Simulation summary

PBEsol predicts that silver arsenide (Ag3As11) (#8) ((001) in-plane biaxial strain of -1%) (remark: doubtful: a label or description may not fit the structure that was computed) has a mean biaxial stress (tension positive) of -0.729 GPa. HSE06 predicts that intermetallic TiAgAl (#194) (in the unit cell of TiPdAl) has a D(E) averaged from about 0.2 eV below to about 0.2 eV above EF of 0.662 states/eV per atom. PBEsol gives yttrium aluminum chromium nitride (Y6AlCr2N3) (#12) (remark: not the ground state) an average volume per atom of 19.3 Å^3/atom. HSE06 gives lead cadmium sulfide (PbCd3S4) (#8) an average first-shell bond length around the S site of 2.611 Å. r2SCAN+D3(BJ)-ATM gives indium gallium aluminum arsenide (InGa2Al3As6) (#156) (in the unit cell of InGa2Al3P6) (remark: doubtful) an average ε∞ of 9.052 and a static refractive index n(0) averaged over directions of 3.009. r2SCAN+rVV10 predicts that Sn4Se7S (#160) has a ρ of 5.559 g/cm3, an average nearest-neighbour interatomic distance of 2.670 Å, a unit-cell parameter a of 7.608 Å, a length of lattice vector c of 18.95 Å, a mean Se–neighbor distance (3 nearest neighbors) of 2.707 Å and a mean S–neighbor distance (3 nearest neighbors) of 2.604 Å. PBEsol gives magnesium lanthanum zirconium oxide (MgLa2ZrO6) (#146) a bulk modulus B0 of 112 GPa. HSE06 gives Pt5SiP (#123) a calculated band gap Eg of 0.00 eV. PBEsol gives tantalum vanadium aluminum nitride (Ta2VAlN2) (#129) a bulk modulus B0 of 228 GPa. PBEsol predicts that intermetallic AlNiCu (#99) (remark: without LO-TO splitting) has a highest-frequency Γ mode without LO–TO splitting of 334 cm-1. r²SCAN gives Cd2Zn2STe3 (#156) an enthalpy of formation of -0.55 eV per atom. PBEsol gives intermetallic TiPd2 (#69) a calculated band gap Eg of 0.00 eV. PBEsol predicts that intermetallic IrPt (#51) (in the unit cell of CoPt) has an average nearest-neighbour interatomic distance of 2.615 Å and a mean Ir-site bond distance (CN = 12) of 2.634 Å. AM05 gives lanthanum yttrium oxide (La3YO) (#221) (1 GPa) (remark: without LO-TO splitting) a highest-frequency Γ mode without LO–TO splitting of 297 cm-1. PBEsol predicts that Ba8P4SO (#12) has an average volume per atom of 33.3 Å^3/atom. r²SCAN predicts that lithium gold molybdenum oxide (LiAuMoO4) (#82) has a calculated minimum direct band gap of 2.336 eV. PBEsol predicts that potassium gold copper telluride (K2AuCuTe2) (#187) has an average volume per atom of 29.6 Å^3/atom. PBEsol gives LiCuAl2O4 (R-3m) (1 + 1 superlattice) a calculated band gap Eg of 1.80 eV. LDA predicts that Mo2S2SeTe (#8) ((100)-plane biaxial strain: +2%, cell clamped out of plane) has a calculated minimum direct band gap of 1.016 eV. r²SCAN predicts that intermetallic Pd2Al3Sn (#224) has an average volume per atom of 18.4 Å^3/atom. N12 gives Sr4TeSe3 (#166) (remark: doubtful: it includes the strain energy of another functional's geometry) an enthalpy of formation of -1.77 eV per atom. HSE06+D3(BJ) predicts that zirconium tin platinum sulfide (Zr2SnPtS8) (#156) has a calculated band gap Eg of 1.34 eV. PBEsol predicts that zirconium titanium molybdenum nitride (ZrTiMoN3) (#149) has an elastic constant C33 of 693.7 GPa, an elastic constant C44 of 207.1 GPa, a polycrystalline Poisson's ratio ν (Hill average) of 0.240, an aggregate compressional wave velocity VP of 8.623 km s⁻¹, a vt (polycrystal) of 5.045 km s⁻¹ and a Debye characteristic temperature from elastic data of 762.1 K. HSE06 predicts that hexagonal perovskite Ba5Ta4O15 (+1.6% uniaxial strain parallel to [1-100]) (remark: without LO-TO splitting) has a highest-frequency Γ mode without LO–TO splitting of 874 cm-1. LDA predicts that Pt2GeSi (#31) has a D(E) averaged from about 0.4 eV below to about 0.4 eV above EF of 0.266 states/eV per atom. HSE06 gives Ti3TaCN3 (#123) a calculated band gap Eg of 0.00 eV. LDA gives BaSr3Co2Pd2N2 (Fmmm) (remark: doubtful: it includes the strain energy of another functional's geometry) an enthalpy of formation of -0.60 eV per atom. r2SCAN+rVV10 predicts that V2Nb2CN3 (Amm2) has a D(E) averaged from about 0.2 eV below to about 0.2 eV above EF of 0.513 states/eV per atom. HSE06 predicts that sodium palladium boride (NaPd3B) (#191) (remark: without LO-TO splitting) has a highest-frequency Γ mode without LO–TO splitting of 590 cm-1. In the lab, unstrained Si3N4 (P63/m) shows a volume of 10.42 Å³/atom (diffraction). r2SCAN+rVV10 gives beta-Si3N4 ((0001) in-plane biaxial strain of +1.5%) an average volume per atom of 10.6 Å^3/atom. Experimentally, unstrained CdSiP2 (chalcopyrite, I-42d) has a smallest direct gap of 2.65 eV (293 K, thermoreflectance). HSE06 gives chalcopyrite CdSiP2 ((001) in-plane biaxial strain of -1.5%) a calculated minimum direct band gap of 2.192 eV. In the lab, AlP (F-43m) shows a band gap of 2.45 eV (300 K, indirect absorption edge). PBEsol+D3(BJ) gives wurtzite AlP (#186) a calculated band gap Eg of 1.82 eV.